{"formula": "monoclinic Sc2Zn2InGaO8", "sg": "Cm", "xc": "HSE06", "calculated Eg [eV]": 3.46}
{"formula": "PbF2", "sg": "Fm-3m", "xc": "HSE06", "calculated Eg [eV]": 5.79, "expt.": "band gap = 5.84 eV (298 K, reflectance)"}
{"formula": "tetragonal KNa2SbS4", "sg": "I-42m", "case": "(001)-oriented surface, 11.7 Å film", "xc": "PBEsol", "calculated Eg [eV]": 2.19}
{"formula": "diamond cubic Si", "sg": "Fd-3m", "case": "(111) surface, 12.6 Å film, hydrogen-capped", "xc": "WC", "calculated Eg [eV]": 0.91, "expt.": "bulk Si (cubic, Fd-3m): band gap = 1.11 eV"}
{"formula": "B3 AlSb", "xc": "WC", "calculated Eg [eV]": 1.15, "expt.": "band gap = 1.6 eV (sphalerite, 298 K)"}
{"formula": "trigonal GeSSe", "sg": "P3m1", "case": "sheet, 1 layer", "xc": "PBE", "calculated Eg [eV]": 0.17}
{"formula": "rutile TiO2", "case": "(001)-oriented surface, 7.4 Å film", "xc": "PBEsol", "calculated Eg [eV]": 1.50, "expt.": "bulk TiO2 (rutile, P42/mnm): band gap = 3.05 eV (298 K)"}
{"formula": "InAlO3", "sg": "Cm", "xc": "PBEsol+D3(BJ)", "calculated Eg [eV]": 2.02}
{"formula": "rhombohedral CuCrS2", "sg": "R3m", "case": "(11-20)-oriented surface, 6.9 Å film", "xc": "PBE", "remark": "doubtful: the gap is so narrow that the bands may be crossed or inverted", "calculated Eg [eV]": 0.04, "expt.": "CuCrS2 (R3m): band gap = 0.83 eV (nanostructure, UV-vis-NIR absorption)"}
{"formula": "rhombohedral Al4C3", "case": "(11-20)-oriented surface, 6.7 Å film", "xc": "PBE+D3(BJ)", "calculated Eg [eV]": 1.43, "expt.": "bulk Al4C3 (R-3m): band gap = 2.3 eV (single crystal, optical absorption)"}
{"formula": "tetragonal SnGeO4", "sg": "I41/a", "case": "(001)-oriented surface, 5.4 Å film", "xc": "HSE06@PBE", "calculated Eg [eV]": 3.10}
{"formula": "orthorhombic GeSi3", "sg": "Cmcm", "xc": "GFN1-xTB (tight binding)", "remark": "doubtful: the gap is so narrow that the bands may be crossed or inverted", "calculated Eg [eV]": 0.14}
{"formula": "orthorhombic Y2Hf2Zr3Ti", "sg": "Fmm2", "xc": "PBE", "calculated Eg [eV]": 0.00}
{"formula": "orthorhombic RbTl3Ga4Se4Te4", "sg": "C222", "xc": "rSCAN", "calculated Eg [eV]": 1.08}
{"formula": "cubic SrCd", "sg": "Pm-3m", "xc": "LDA (VWN)", "calculated Eg [eV]": 0.00}
{"formula": "hexagonal MoRuP", "sg": "P-62m", "xc": "r2SCAN+rVV10", "calculated Eg [eV]": 0.00, "expt.": "MoRuP (Pnma): band gap = 0 eV (a metal, no gap)"}
{"formula": "orthorhombic ZnGeN2", "sg": "Pna21", "case": "(010)-oriented surface, 9.6 Å film", "xc": "HSE06@PBE", "calculated Eg [eV]": 3.00, "expt.": "bulk ZnGeN2 (Pna21): band gap = 3.2 eV (powder, diffuse reflectance at room temperature)"}
{"formula": "GaAlBAs3", "sg": "P3m1", "case": "(11-20) surface, 5.8 Å film", "xc": "HSE06@PBE", "calculated Eg [eV]": 0.92}
{"formula": "orthorhombic Ga3As2Sb", "sg": "Imm2", "xc": "LDA", "calculated Eg [eV]": 0.00}
{"formula": "monoclinic BiSbN2F2", "sg": "C2/c", "xc": "LDA", "calculated Eg [eV]": 1.69}
{"formula": "rhombohedral GeI2", "sg": "R-3m", "case": "sheet, 3 layers", "xc": "PBE0@PBE", "calculated Eg [eV]": 3.35, "expt.": "bulk GeI2 (P-3m1): band gap = 2.59 eV (optical measurement)"}
{"formula": "tetragonal Ga5AsSb4", "sg": "I-4m2", "case": "(100)-oriented surface, 8.7 Å film", "xc": "revPBE", "calculated Eg [eV]": 0.57, "expt.": "bulk GaAs0.2Sb0.8 (alloy, F-43m): band gap = 0.68 eV (polycrystal, 300 K, optical)"}
{"formula": "CaGaGeH", "sg": "P3m1", "case": "(11-20) surface, 4.2 Å film", "xc": "LAK", "calculated Eg [eV]": 0.74}
{"formula": "LaSO", "sg": "Cmce", "xc": "HSE06@PBE", "calculated Eg [eV]": 2.55, "expt.": "band gap = 2.56 eV (powder, diffuse reflectance)"}
{"formula": "rhombohedral GaAlPSb", "sg": "R3m", "case": "(11-20)-oriented surface, 8.3 Å film", "xc": "HSE06@PBE", "calculated Eg [eV]": 1.50}
{"formula": "MnSe", "case": "(001) film, about 10 Å thick, with Fe for the outermost Mn", "xc": "PBEsol", "calculated Eg [eV]": 0.00}
{"formula": "monoclinic BaSnS2", "sg": "P21/c", "case": "(010)-oriented surface, 6.0 Å film", "xc": "HSE06@PBE", "calculated Eg [eV]": 2.81, "expt.": "bulk BaSnS2 (monoclinic, P21/c): band gap = 2.4 eV"}
{"formula": "trigonal InGaSSe", "sg": "P3m1", "case": "sheet, 2 layers", "xc": "HSE06@PBE", "calculated Eg [eV]": 2.09}
{"formula": "triclinic Cd4Zn2Te5S", "sg": "P1", "xc": "LDA", "calculated Eg [eV]": 0.77}
{"formula": "MgZn2S3", "case": "(010) film, about 12 Å thick ({110} on the underlying cubic axes), with Se for the outermost S", "xc": "PBE0@PBE", "calculated Eg [eV]": 4.06}
{"formula": "rhombohedral InAlN2", "sg": "R-3m", "case": "(11-20)-oriented surface, 7.7 Å film", "xc": "LDA", "calculated Eg [eV]": 0.00, "expt.": "Al0.5In0.5N (alloy, wurtzite, P63mc): optical gap = 2.56 eV (film, sputtered on sapphire, degenerate n-type 10^20-10^21 cm-3, Burstein-Moss shifted)"}
{"formula": "monoclinic Ge2SSe", "sg": "P21/m", "xc": "HSE06@PBE", "calculated Eg [eV]": 1.42, "expt.": "Ge2SSe (alloy, Pnma): band gap = 1.28 eV (optical absorption)"}